Computed values

DFT (PBE) predicts that Fe₂Ga₆NiY (space group Pmmn, No. 59) has an a-axis length of 4.059 Å, a b-axis length of 7.047 Å and a c lattice constant of 11.20 Å.
Measurements on unstrained Cu2Se4SnZn (I-42m) find a volume of 22.93 Å³/atom (diffraction). PET-MAD-S 1.6+D3(BJ) (machine-learned potential) gives stannite-type Cu₂Se₄SnZn (-0.8% [100] uniaxial strain) a cell volume per atom of 22.7 Å3/atom.